Computed values

crystal, symmetry, system, method, isotropic aggregate V_S [km s⁻¹], Debye characteristic temperature from elastic data [K], lab value
CdMgHg2STe3, Aem2, -, PET-OMat-S (machine-learned potential), 1.496, 155.4, -
Al3PAs2, I-4m2, -, LAK, 3.972, 463.6, -
ZrMo₃N₄, P6̄m2, "ordered, space group P3m1, 6% unlike pairs", PET-MAD-S 1.6 (machine-learned potential), 4.370, 658.7, -
HfWSiGe, Pmmm, -, DFT (PBE), 2.456, 320.6, -
γ-TiAl, P4/mmm, -, DFT (PBEsol), 4.246, 559.9, -
cesium fluoride (CsF), F4̄3m, -, PBE+SOC, 0.950, 97.54, CsF (Fm-3m): Debye temperature = 245 K
Cd₂ZnSeTe₂, Imm2, -, DFT-LDA, 1.740, 189.8, -
MnCoNi6, P4/mmm, -, DFT (PBEsol), 3.410, 514.9, -
Al4Sb2AsP, P-42m, -, DFT (PBE), 3.085, 344.6, -
ordered Sn₀.₅Ge₀.₅, P6₃mc, -, DFT (PBEsol), 2.382, 257.8, -
Ga₃P₂As, Imm2, -, r2SCAN meta-GGA, 3.457, 412.9, -
GaBN2, P3m1, -, DFT (PBEsol), 5.125, 829.7, -
CuPt-ordered GaAlAs2, R3m, -, DFT-LDA, 3.102, 364.4, -
GaAlBAs₃, P3m1, -, r2SCAN meta-GGA, 3.453, 421.0, -
ordered Na₀.₂₅Li₀.₇₅H, Pmmm, -, DFT (PBE), 5.531, 848.3, -
VHfSi₂, Pmmm, -, DFT-LDA, 2.693, 369.2, -
TaWCrC, P3m1, -, MACE-MPA-0 (machine-learned potential), 2.284, 322.8, -
zinc-blende GaN, F-43m, -, DFT (PBEsol), 4.152, 608.0, "GaN (P63mc): transverse speed of sound = 4.444 km/s (single crystal, average of measured single-crystal elastic constants); GaN (wurtzite, P63mc): Debye temperature = 600 K"
GaAl₂As₃, Cm, "ordered, space group Cm, 39% unlike pairs", DFT (PBEsol), 3.089, 359.7, -
ordered GaSe₀.₂₅S₀.₇₅, Pm, -, DFT (PBEsol), 1.729, 202.0, -
zincblende copper(I) chloride, F4̄3m, initial structure: zinc blende, GFN1-xTB (tight binding), 1.794, 219.5, "transverse speed of sound = 1.456 km/s (zincblende, Hill average from single-crystal stiffnesses, ultrasonic pulse), Debye temperature = 240 K (sphalerite, 300 K)"
ordered GaP₀.₅As₀.₂₅Sb₀.₂₅, Pmm2, -, DFT (PBE), 2.953, 339.4, -
ordered Sn₀.₂Si₀.₃Ge₀.₅, Imm2, -, DFT-LDA, 3.209, 371.7, -
ordered Ta₀.₅Nb₀.₅C, P3̄m1, -, PET-MAD-S 1.6 (machine-learned potential), 3.425, 506.9, -
SiGe, Pm, -, r2SCAN meta-GGA, 4.003, 474.3, -
CdZn₂Te₃, C222₁, -, revPBE+D3, 1.686, 179.7, -
ZrNb₃C₂N₂, P3̄m1, "ordered, space group P3̄m1, 25% unlike pairs", SevenNet-l3i5 (machine-learned potential), 4.340, 637.5, -
Mg3Zn3W2N8, Pm, -, DFT (PBEsol), 3.059, 439.8, -
GeSi₁₁, P3m1, -, DFT (PBEsol), 4.829, 584.2, -
sodium bismuth sulfide (NaBiS₂), Cmmm, -, PET-OMAD-S (machine-learned potential), 2.240, 258.9, -
zincblende Si₀.₅Sn₀.₅, -, -, CHGNet 0.3.0 (machine-learned potential), 1.708, 190.6, -
δ-tungsten mononitride, -, -, DFT (PBE), 3.222, 494.0, -